First-principles data

Calculations on Pm4HgS2 (Cmcm) with r²SCAN+rVV10 yield a bulk elastic modulus of 75 GPa.
Calculations on trigonal AlSiCN (P3m1) with r²SCAN+rVV10 yield a bulk elastic modulus of 219 GPa.
With PBEsol, we obtain for orthorhombic TaCoGe (Pnma) a bulk elastic modulus of 235 GPa.
With r2SCAN, we obtain for trigonal HfS₂ (P-3m1) a bulk elastic modulus of 28 GPa. Measurements on HfS2 (P-3m1) find a bulk modulus of 31.9 GPa.
With r2SCAN, we obtain for monoclinic IrBi₂ (P2₁/c) a bulk elastic modulus of 102 GPa.
With r2SCAN, we obtain for tetragonal Sr₂SnO₄ (P4₂/ncm) a bulk elastic modulus of 123 GPa. In the lab, Sr2SnO4 (I4/mmm) shows a bulk modulus of 122 GPa (powder, synchrotron XRD in a diamond anvil cell).
Calculations on tetragonal Rb₂SrSnTe₄ (I-42m) with r2SCAN yield a bulk elastic modulus of 16 GPa.
With r²SCAN+rVV10, we obtain for monoclinic Y₃Se₄ (C2/m) a bulk elastic modulus of 66 GPa.
With r2SCAN, we obtain for orthorhombic CaAgIn₄ (Cmcm) a bulk elastic modulus of 51 GPa.
Calculations on rhombohedral Sr₃LaNb₃O₁₂ (R3) with r²SCAN+rVV10 yield a bulk elastic modulus of 133 GPa.
Calculations on tetragonal Mg₂SeS (P-4m2) with r²SCAN+rVV10 yield a bulk elastic modulus of 56 GPa.
Calculations on rock-salt ScN (Fm-3m) with r2SCAN yield a bulk elastic modulus of 213 GPa. As measured, it has a bulk modulus of 221 GPa (powder, synchrotron XRD in a diamond anvil cell to 53.9 GPa).
With r²SCAN+U, we obtain for orthorhombic Cu₃ScO₆ (Cmmm) a bulk elastic modulus of 191 GPa.
With r²SCAN+rVV10, we obtain for hexagonal Zr₅Ge₃ (P6₃/mcm) a bulk elastic modulus of 131 GPa.
Calculations on NaLi2Pb3 (P6/mmm) with r2SCAN yield a bulk elastic modulus of 27 GPa.
Calculations on hexagonal Ba₃Sr₃Sb₂N₂ (P6₃/mmc) with r²SCAN+rVV10 yield a bulk elastic modulus of 41 GPa.